DFT results

formula; space group; case; functional; remark; result; experimental value
monoclinic Ca4MgCdP2As2; Cm; (001) biaxial strain, ε = +0.5%; HSE06 hybrid DFT; -; "cell length a 16.12 angstrom; length of lattice vector b 4.253 angstrom; cell parameter along the c axis 7.253 angstrom; D_calc 3.399 g/cc; mean distance to the closest neighbouring atom 2.732 angstrom; shortest P–neighbor distance in the first coordination shell 2.538 angstrom"; -
monoclinic Hf5MoC6; C2/m; -; PET-OMAD-S (machine-learned potential); -; formation energy from the elements -0.86 eV/atom; -
tetragonal nitrogen (N); P4_2/mnm; -; PBEsol+D3; -; average volume per atom 19.2 Å^3/atom; -
wurtzite MgTe; P63mc; -; PET-OMat-S+D3(BJ) (machine-learned potential); -; average volume per atom 33.0 Å^3/atom; volume 33.00 Å³/atom (diffraction)
monoclinic Ni3Ag2Cu2; C2/m; lattice parameters set to Pd3Ag2Cu2 values; DFT (PBEsol); -; "longitudinal sound velocity v_l (polycrystalline) 3.606 km s⁻¹; polycrystalline transverse sound velocity 1.839 km s⁻¹; Debye temperature Θ_D from the average sound velocity 253.0 K"; -
Nb2Sn3Te10; P-3m1; -; HSE06 hybrid DFT; -; near-Fermi-level density of states (DOS, window half-width ≈ 0.4 eV) 0.380 states/eV per atom; -
trigonal RbCaSbI6; P312; -; PBEsol0; -; average volume per atom 47.2 Å^3/atom; -
monoclinic Cd3Zn2Se3Te2; Cm; -2.25% strain along [100], no Poisson relaxation; vdW-DF-cx; -; theoretical bandgap 0.61 eV; -
Cd3Hg5S7Se; P3m1; -; DFT-LDA; -; formation energy from the elements -0.53 eV/atom; -
monoclinic KAgCdS2; P2/c; -; r²SCANh; -; theoretical lowest direct band-gap energy E_dir 3.392 eV; KAgCdS2 (alloy, P-3m1): band gap 1.92 eV (diffuse reflectance)
tetragonal BaAu4Bi4; I4/m; -; rMS-RPBEl; -; theoretical bandgap 0.00 eV; -
tetragonal TaNbCo4Mo2; P-4m2; (001) biaxial strain, ε = +0.5%; DFT (PBEsol); -; "near-Fermi-level density of states (DOS, window half-width ≈ 0.2 eV) 1.313 states/eV per atom; strain-induced change in total energy 0.235 meV atom⁻¹; mean in-plane stress (negative in compression) 0.896 GPa"; -
SrCo2SiGe; I4mm; -; HSE06 hybrid DFT; doubtful: a missing or small moment may come from starting with too little spin, or none; B_0 83 GPa; -
roquesite (copper indium sulfide); -; -; BEEF-vdW; -; formation energy from the elements -0.54 eV/atom; formation enthalpy -221.7 kJ/mol
monoclinic Cd2Sn2AsSb3; C2; (100) biaxial strain, ε = -2.25%; r2SCAN meta-GGA; -; average volume per atom 32.6 Å^3/atom; -
HfMn2Al5; I4/mmm; -; SevenNet-0 (machine-learned potential); -; B_0 99 GPa; -
rhombohedral Bi2Sb2STe5; R3m; -; HSE06+D3; -; theoretical bandgap 0.76 eV; -
Sc3AgZn2; P-3m1; -; r2SCAN meta-GGA; -; average volume per atom 19.1 Å^3/atom; -
FeSbTe; P21/c; -; revTPSS; doubtful: it includes the strain energy of another functional's geometry; formation energy from the elements -0.17 eV/atom; -
tetragonal Ta4Ru2NiAl9; P4mm; (001) biaxial strain, ε = -1.5%; r²SCAN+SOC; -; theoretical bandgap 0.00 eV; -
LaZnAl2Si; I4mm; -; RPA@r²SCAN; -; formation energy from the elements -0.43 eV/atom; -
CoCu3Al4; P4/mmm; -; r2SCAN meta-GGA; -; theoretical bandgap 0.00 eV; -
tetragonal In5GaTe8; I-4; under 0.5 GPa; DFT-LDA; -; near-Fermi-level density of states (DOS, window half-width ≈ 0.4 eV) 0.302 states/eV per atom; -
trigonal LaZrSbO6; P312; -; PBEsol+SOC; -; CBM effective mass 0.57 m₀; -
cubic MgNi2Ga; Fm-3m; -; DFT (PBEsol); -; average volume per atom 12.5 Å^3/atom; -
rhombohedral SrPdF6; R-3; -; r2SCAN meta-GGA; -; formation energy from the elements -2.55 eV/atom; -
tetragonal VNi; I4_1/amd; -; r2SCAN meta-GGA; -; "D_calc 7.610 g/cc; mean distance to the closest neighbouring atom 2.553 angstrom; cell length a 3.610 angstrom; cell parameter along the c axis 7.342 angstrom; shortest interatomic distance involving Ni 2.553 angstrom"; -
cubic CoFe7; Fm-3m; -; r²SCAN+rVV10; -; formation energy from the elements 0.09 eV/atom; -
Ga7AlSe5S3; P3m1; +2.25% biaxial strain in the (0001) plane; rev-vdW-DF2; -; "strain-induced change in total energy 7.541 meV atom⁻¹; mean in-plane stress (negative in compression) 2.351 GPa"; -
fcc indium; -; -; r²SCAN+D3(BJ); -; "near-Fermi-level density of states (DOS, window half-width ≈ 0.2 eV) 0.410 states/eV per atom; mean carrier speed at the Fermi energy 15.83 10⁵ m/s; energy relative to the I4/mmm phase 2.49 meV atom⁻¹"; -
Cr2TaHfC4; P2/m; -; MACE-MPA-0 (machine-learned potential); not the ground state; "isotropic shear modulus μ (Hill approximation) 163.0 GPa; polycrystalline Young's modulus (Hill) 409.2 GPa; Hill-averaged Poisson ratio 0.255; longitudinal sound velocity v_l (polycrystalline) 6.813 km s⁻¹; polycrystalline transverse sound velocity 3.906 km s⁻¹; Debye temperature Θ_D from the average sound velocity 600.9 K"; -
orthorhombic MnPt4Cd3; Pmmm; lattice parameters set to MnPt4Zn3 values; DFT (PBEsol); -; net spin moment 0.56 μB/atom; -